Simulation summary

compound, space group, system, theory, remark, result, measured
ScMg3B8, P6/mmm, -, DFT (r2SCAN), -, resistivity at 300 K 9 μΩ cm, -
wurtzite gallium monophosphide, -, -, hybrid DFT (HSE06), -, calculated least direct gap 2.17 eV; calculated band gap with spin-orbit coupling 2.14 eV, "GaP (P63mc): band gap 2.19 eV (nanostructure, film, 10 K, photoluminescence excitation)"
rhombohedral Rb₆Bi₂O, R3̄, -, DFT (r2SCAN), -, net magnetic moment 0.0 μB per atom, -
tetragonal Y₂O₂Te (yttrium oxytelluride), I4/mmm, -, DD-r²SCANH with spin-orbit coupling, -, excess of the least direct gap over the band gap by DD-r2SCANH 1.16 eV, -
orthorhombic CoTiTa₂O₈, Immm, -, r²SCAN+U, -, density 7.37 g/cm³; energy above competing phases 40 meV/atom, -
rhombohedral Cu₃Rh₄O₈, R3̄m, "double counting: following, bands: r2scan, kelvin: 600", "r²SCAN+DMFT at 600 K, paramagnetic, with an assumed rate for phonons", with mostly assumed scattering, resistivity at 600 K by DMFT 741 μΩ cm; Seebeck coefficient at 600 K by DMFT 74 μV/K, -
orthorhombic SrSc₂O₄ (strontium scandate), Pnma, element: Sr, harmonic phonons in HSE06 (as a correction to r²SCAN's), -, "lowest optical phonon at Γ (negative if imaginary) by HSE06 89 cm⁻¹; highest phonon at Γ without the LO shift by HSE06 654 cm⁻¹; lowest phonon among the waves that double the cell (negative if imaginary) by HSE06 60 cm⁻¹; most imaginary phonon (negative, or 0 if there is none) by HSE06 0 cm⁻¹; top of the phonon spectrum by HSE06 672 cm⁻¹; mean phonon frequency by HSE06 334 cm⁻¹", -
hexagonal TbAu₃In₂, P6₃/mmc, -, "r²SCAN, from the optical spectrum", -, plasma energy of the free electrons 4.55 eV, -
orthorhombic KCaAu₁₀(0 0 1) surface, Pmmm, -, DFT (r2SCAN), -, surface energy 0.7 J/m², -
SnGeTeS, R3m, -, hybrid DFT (HSE06), -, calculated least direct gap 0.66 eV, -
triclinic TeSe₅, P1, -, r²SCAN+rVV10, -, density 5.10 g/cm³; energy above competing phases 29 meV/atom; cohesive energy 2.65 eV/atom, -
perovskite MnVO₃, -, "double counting: following, bands: r2scan, kelvin: 600, wavelength: 5000", "r²SCAN+DMFT at 600 K with no U on the anions, paramagnetic, from the conductivity under 0.5 eV", -, plasma energy of the conductivity under 0.5 eV by DMFT 2.61 eV, -
Mg2SeS, R-3m, "temperature: 300, mass of: Se, mass: 32.1", "Boltzmann equation in PET-MAD, on a structure that the potential relaxed and DFT didn't, with Se's mass set to 32.1", -, "mean lattice thermal conductivity at 300 K by the Boltzmann equation in a learned potential, with one element's mass changed 7.90 W/(m K); lattice thermal conductivity in its best direction at 300 K by the Boltzmann equation in a learned potential, with one element's mass changed 8.72 W/(m K); lattice thermal conductivity in its worst direction at 300 K by the Boltzmann equation in a learned potential, with one element's mass changed 7.48 W/(m K); ratio of the best direction's lattice thermal conductivity to the worst's at 300 K by the Boltzmann equation in a learned potential, with one element's mass changed 1.16; mean lattice thermal conductivity with one isotope of each element at 300 K by the Boltzmann equation in a learned potential, with one element's mass changed 8.16 W/(m K); mean width of the phonons, as a share of their frequency, at 300 K by the Boltzmann equation in a learned potential, with one element's mass changed 1.89 %", -
monoclinic LaAsO, P2₁/m, -, DFT (r2SCAN), -, bulk modulus 76 GPa, -
trigonal GeSiN₂(101̄0) surface, P3m1, -, r²SCAN+rVV10, -, surface energy 0.8 J/m², -
ScHfN2, R-3m, -, DFT (r2SCAN), -, density 9.10 g/cm³; energy above competing phases -3 meV/atom; cohesive energy 7.10 eV/atom; states at Fermi level 0.22 per eV per atom, -
cubic perovskite neodymium aluminum oxide, -, -, DFT (r2SCAN), -, density 6.94 g/cm³, "NdAlO3 (perovskite, R-3c): density 6.89 g/cm³ (from unit-cell volume)"
monoclinic Sn(OH)I, P2₁/m, -, rev-vdW-DF2, -, calculated least direct gap 1.54 eV, -
C15 ZrFe₂, Fd3̄m, -, DFT (r2SCAN), -, net magnetic moment 1.2 μB per atom, "saturation moment per atom 1.04 μB (cubic Laves, polycrystal, 4.2 K, saturation magnetization)"
orthorhombic LuScPd₄Ag₄, Amm2, -, DFT (PBEsol), -, density 10.87 g/cm³; energy above competing phases 7 meV/atom; states at Fermi level 0.18 per eV per atom, -
Ca2CdSb2, Pnma, -, HSE06+D3, -, calculated least direct gap 0.57 eV; calculated band gap with spin-orbit coupling 0.42 eV; density 5.25 g/cm³; energy above competing phases -27 meV/atom, -
cubic NiGeS, P2₁3, "temperature: 600, bands: hse06, carriers: holes, doping: 19", strained cells' stresses (r²SCAN+rVV10), -, "longitudinal modulus, as AMSET was given it 248 GPa", -
tetragonal Ru₄AlGe₃, P4/mmm, -, DFT (r2SCAN), -, volume 13 Å³ per atom, -
cubic SrY₃Te₄, Pm3̄m, -, DFT (r2SCAN), -, contrast of the reflectance between polarisations at 555 nm 0 points, -
trigonal MgGeTeO₆, P312, temperature: 300, Boltzmann equation in r²SCAN, -, "mean lattice thermal conductivity in r2SCAN at 300 K 13.2 W/(m K); lattice thermal conductivity in its worst direction at 300 K by the Boltzmann equation in r2SCAN 7.06 W/(m K); ratio of the best direction's lattice thermal conductivity to the worst's at 300 K by the Boltzmann equation in r2SCAN 2.30; mean width of the phonons, as a share of their frequency, at 300 K by the Boltzmann equation in r2SCAN 1.18 %; share of the lattice thermal conductivity that is tunnelling between modes at 300 K by the Boltzmann equation in r2SCAN 1.87 %", -
orthorhombic CdIn₃AsSe₄, C222₁, -, r²SCAN+rVV10, -, bulk modulus 37 GPa, -
trigonal Nb₁₉Ge₅, P3̄, -, DFT (r2SCAN), -, density 8.56 g/cm³; energy above competing phases 13 meV/atom; cohesive energy 6.21 eV/atom; states at Fermi level 0.92 per eV per atom, -
hexagonal indium zinc sulfide, P3̄m1, -, r²SCAN+rVV10, -, density 4.34 g/cm³; energy above competing phases 83 meV/atom; cohesive energy 3.51 eV/atom, "ZnIn2S4 ((III)a layered polytype, R3m): density 4.42 g/cm³"
trigonal Re₃Ru₂OsB₉, P3m1, -, DFT (r2SCAN), -, calculated band gap 0.0 eV, -
UMn2, Fd-3m, -, DFT (r2SCAN), -, mean ε2 of the transitions between bands from 800 to 2500 nm 57.1; mean absorption of a small sphere in water from 700 to 1350 nm 2.6 μm² per μm³; mean absorption of a small sphere in water from 400 to 700 nm 10.9 μm² per μm³, -
orthorhombic V₃Mo₂Tc₃, Pmmm, -, "phonons alone in r²SCAN, at 300 K", -, mean free path of electrons at 300 K in r2SCAN 18.4 nm, -
monoclinic AgOCN (silver(I) cyanate), P2₁/m, -, the Bethe-Salpeter equation (on r²SCAN's bands), -, binding energy of the lowest singlet exciton by the Bethe-Salpeter equation 0.941 eV; height of the lowest singlet exciton above the lowest triplet 433.6 meV; best-polarised oscillator strength of the first bright exciton 0.7 per nm³; total oscillator strength of the first bright exciton 0.23 per nm³; separation of the lowest singlet from the first that isn't dark 331 meV; height of the first bright exciton above the lowest singlet 331 meV, -